According to PBEsol, Sc3La2N5 (No. 71) has a DOS within ~0.2 eV of EF of 0.088 states/eV per atom.

According to AM05, Fe3Si (Fm-3m) has a DOS within ~0.2 eV of EF of 0.810 states/eV per atom, a mean Fermi speed of 2.329 10⁵ m/s, a degree of spin polarisation around EF of -2.88 % and a maximum local spin moment of 2.463 μ_B. As measured, it has an ordered moment of 2.4 μB (for Fe).

According to PBE, BaInF3 (No. 221) (on the lattice of LiBaF3) has a DOS within ~0.2 eV of EF of 0.682 states/eV per atom.

At the LDA level, InCu2Ag (No. 65) (on the lattice of AgCu2Al) shows a DOS within ~0.2 eV of EF of 0.236 states/eV per atom and a mean Fermi speed of 11.73 10⁵ m/s.

At the PBE level, Co5IrTa2 (No. 38) (-1.2% biaxial strain in the (010) plane) shows a DOS within ~0.2 eV of EF of 0.850 states/eV per atom.

At the PBE level, B2 AgMg (No. 221) (+1.5% uniaxial strain along [110]) shows a DOS within ~0.2 eV of EF of 0.282 states/eV per atom, a mean Fermi speed of 12.57 10⁵ m/s, an elastic strain energy of 0.902 meV per atom and a uniaxial stress (tension positive) of 1.170 GPa.

According to PBEsol, In2GaSb3 (P3m1) (+3% biaxial strain in the (0001) plane) (remark: doubtful) has a DOS within ~0.2 eV of EF of 0.051 states/eV per atom and an elastic strain energy of 15.50 meV per atom.

At the revTPSS level, Sn8AuSb (No. 21) shows a DOS within ~0.2 eV of EF of 0.486 states/eV per atom.